Simulation summary

At the DFT (PBEsol) level, wolframite-type NiMoO4 (space group P2/c) (+1.2% uniaxial strain along [100]) (remark: not the ground state) shows a magnetic moment per atom of 0.33 μB per atom.

At the HSE06 hybrid DFT level, GaAl5PAs5 (space group P3m1) shows an atomic volume of 22.5 A^3/atom.

According to BEEF-vdW, Rh5Ti3 (space group P4/mmm, no. 123) has an electronic DOS in a window of about ±0.2 eV centered on the Fermi energy of 0.901 states/eV per atom.

According to DFT (PBEsol), Al3CoY2 (space group Cm, no. 8) has an electronic DOS in a window of about ±0.2 eV centered on the Fermi energy of 0.803 states/eV per atom, a Hill-averaged shear modulus GH of 36.06 GPa, a VRH-averaged elastic modulus E of 94.92 GPa, a directionally averaged bare plasma frequency of 3.188 eV, a product of resistivity and electron mean free path, averaged over directions of 15.79 10⁻¹⁶ Ω m² and a Poisson's ratio νH in the Hill approximation of 0.316.

According to DFT (PBEsol), CoNi2Pd (space group R-3m, no. 166) has an atomic volume of 11.6 A^3/atom.

According to DFT (PBEsol), NbP2Si2Ta (space group P4mm, no. 99) has an enthalpy of formation of -0.75 eV/atom.

According to HSE06 hybrid DFT, defect chalcopyrite CdIn2Te4 (space group I-4) (at 4 GPa) has a theoretical minimum direct band gap of 1.662 eV. In the lab, CdIn2Te4 (I-4) at ambient pressure shows a smallest direct gap of 1.25 eV.

At the HSE06 hybrid DFT level, Cu4PdSn (space group F-43m, no. 216) shows an atomic volume of 14.0 A^3/atom.

According to DFT (PBEsol), MgS (space group P42/mnm) has an atomic volume of 23.5 A^3/atom. As measured, MgS (Fm-3m) has a volume of 17.61 Å³/atom (diffraction).

According to HSE06 hybrid DFT, GeLiNbOs (space group F-43m, no. 216) has a me* of 0.34 mₑ.

According to mBJ, CaN2Ti (space group P4/nmm, no. 129) (on the lattice of CaHfN2) has a theoretical minimum direct band gap of 1.693 eV.

At the TASK level, tetragonal BaO2 (space group I4/mmm) (-1.5% uniaxial strain along [110]) shows a theoretical bandgap of 3.76 eV.

At the SCAN+rVV10 level, VCo2Al (space group Fm-3m) shows an enthalpy of formation of -0.55 eV/atom.

At the r2SCAN meta-GGA level, CaCu5 (space group F-43m) shows an enthalpy of formation of -0.03 eV/atom.

According to DFT (PBEsol), Ca2Si3O8 (space group C2/m) has a bulk modulus K of 165 GPa.

At the r2SCAN meta-GGA level, CaFeOTe (space group P21/m) shows an enthalpy of formation of -1.64 eV/atom.